Calculated properties

[HSE06@PBE] Ge5Si7 (space group Cm), (001) plane strained biaxially by +0.5%: calculated VBM–CBM gap = 0.98 eV
[GGA-PBE] Ta2NbVO10 (space group Pm), +1% uniaxial strain along [100]: calculated VBM–CBM gap = 1.42 eV
[HSE03] lonsdaleite Si: calculated VBM–CBM gap = 0.88 eV; vs measured: band gap 1.2 eV (4-layer polytype, optical transmission)
[LAK] WGe2SiO8 (space group P3): calculated VBM–CBM gap = 3.23 eV
[AM05] TaAs2 (space group I4/mmm): calculated VBM–CBM gap = 0.00 eV
[LAK] orthorhombic SnSe (space group Pnma), uniaxial [100] strain of +0.5% (remark: doubtful: the k-points may have missed a band edge, or a crossing of bands): calculated VBM–CBM gap = 0.97 eV; vs measured: unstrained SnSe (orthorhombic Pnma layered): band gap 0.94 eV (powder, 300 K, diffuse reflectance)
[r²SCAN] ordered Sc0.5Al0.5N (space group R-3m): calculated VBM–CBM gap = 1.20 eV
[GGA-PBE] Hf2CSi (space group R-3m), +3.38% shear strain between [11-20] and [0001]: calculated VBM–CBM gap = 0.00 eV
[GGA-PBEsol] CuPdCoFe (space group Pmmm), (001) plane strained biaxially by -3%: calculated VBM–CBM gap = 0.00 eV
[GGA-PBEsol] GaSc2N3 (space group P-3m1), uniaxial [11-20] strain of -1.6%: calculated VBM–CBM gap = 0.68 eV
[GGA-PBE] ordered NiGe0.25Si0.75 (space group R3), (0001) plane strained biaxially by -1%: calculated VBM–CBM gap = 0.00 eV
[SCAN] PbSrZr2O6 (space group P4/mmm), on the lattice of PbSrTi2O6: calculated VBM–CBM gap = 3.88 eV
[HSE06] InP (space group P6_3mc), at the lattice parameters of InAs: calculated VBM–CBM gap = 0.56 eV; vs measured: InP (P63mc): band gap 1.42 eV (nanostructure, 300 K, photoluminescence)
[HSEsol] Ga2AlSb3 (space group P3m1), -1% biaxial strain in the (10-10) plane: calculated VBM–CBM gap = 0.74 eV
[GGA-PBEsol] ordered TiTa0.5Nb0.5Se4 (space group C2/m): calculated VBM–CBM gap = 0.00 eV
[HSE06@PBE] As2S3, two-dimensional (2D) nanosheet, uniaxial strain of +2% in the sheet plane, transverse to the shortest primitive vector: calculated VBM–CBM gap = 3.22 eV